At the rVV10 level, CH2ClI (Pna21) (+0.5% (001) biaxial strain) shows a cell volume per atom of 19.3 Å³ per atom. When unstrained CH2ClI (Pna21) is measured, the volume is 20.71 Å³/atom (180 K, diffraction).
According to DFT (PBEsol), hafnium zirconium titanium nitride (Hf2ZrTiN4) (C2/m) has a cell volume per atom of 11.1 Å³ per atom.
At the GAM level, the Zr-Co-In compound Zr2CoIn8 (P4/mmm) shows a cell volume per atom of 22.2 Å³ per atom.
According to PBEsol+D3(BJ), the Sr-Cu-Bi compound SrCuBi (P4/nmm) has a cell volume per atom of 24.9 Å³ per atom.
At the r2SCAN meta-GGA level, Hg2Sn2STe3 (Pmmm) shows a cell volume per atom of 28.3 Å³ per atom.
At the DFT (PBEsol) level, the Co-Au-Sn compound CoAuSn (I4/mmm) (at p = 12 GPa) shows a cell volume per atom of 15.6 Å³ per atom.
At the r2SCAN meta-GGA level, Pd4ZnO8 (R-3m) shows a cell volume per atom of 12.5 Å³ per atom.
According to MACE-MPA-0 (machine-learned potential), Mg2Zn3Se3Te2 (R3m) (at p = 1 GPa) has a cell volume per atom of 27.2 Å³ per atom.
At the PET-MAD-S 1.6 (machine-learned potential) level, Ba2CaMgCd2N2As2 (Cm) shows a cell volume per atom of 22.0 Å³ per atom.
At the HSE06 hybrid DFT level, MgLa3Ru (Pm-3m) shows a cell volume per atom of 34.0 Å³ per atom.
At the r2SCAN meta-GGA level, CeV2 (P6/mmm) shows a cell volume per atom of 18.8 Å³ per atom.
At the r2SCAN meta-GGA level, Cd3Mg2STe4 (Cm) shows a cell volume per atom of 32.3 Å³ per atom.
At the r2SCAN meta-GGA level, tungsten arsenide (WAs) (Pnma) (+1% (001) biaxial strain) shows a cell volume per atom of 16.5 Å³ per atom.
At the PET-MAD-S 1.6 (machine-learned potential) level, Pb3Zn3SeTe5 (P3m1) shows a cell volume per atom of 35.3 Å³ per atom.
According to r2SCAN+rVV10, the Co-Au compound CoAu5 (P4/mmm) (+1.5% (001) biaxial strain) (remark: doubtful: the run may have ended in a false, metastable or unconverged electronic or spin state) has a cell volume per atom of 16.5 Å³ per atom.
At the N12 level, Ti4Pd2Si3Ge (Amm2) shows a cell volume per atom of 14.7 Å³ per atom.
At the optPBE-vdW level, the Ta-Mo compound TaMo8 (I4/mmm) (+1% (100) biaxial strain) shows a cell volume per atom of 16.4 Å³ per atom.
At the MS-B86bl level, the Hf-Fe compound HfFe2 (Fd-3m) shows a cell volume per atom of 14.0 Å³ per atom.
According to HSE06 hybrid DFT, calcium vanadium oxide (Ca2V3O8) (C2/m) has a cell volume per atom of 12.0 Å³ per atom.
According to r2SCAN meta-GGA, the Co-Fe-Pt-Ni compound Co2FePtNi2 (P4mm) has a cell volume per atom of 11.9 Å³ per atom.
According to DFT (PBEsol), Ta3Cr3C2N4 (P3m1) has a cell volume per atom of 9.6 Å³ per atom.
According to PET-OMat-S (machine-learned potential), the Nb-Mo-Ru-Ni compound NbMoRuNi (F-43m) has a cell volume per atom of 14.7 Å³ per atom.
At the DFT (PBEsol) level, half-Heusler ZrPtPb shows a cell volume per atom of 22.1 Å³ per atom.
At the SevenNet-l3i5 (machine-learned potential) level, IrCu3Al3 (R3m) shows a cell volume per atom of 13.7 Å³ per atom.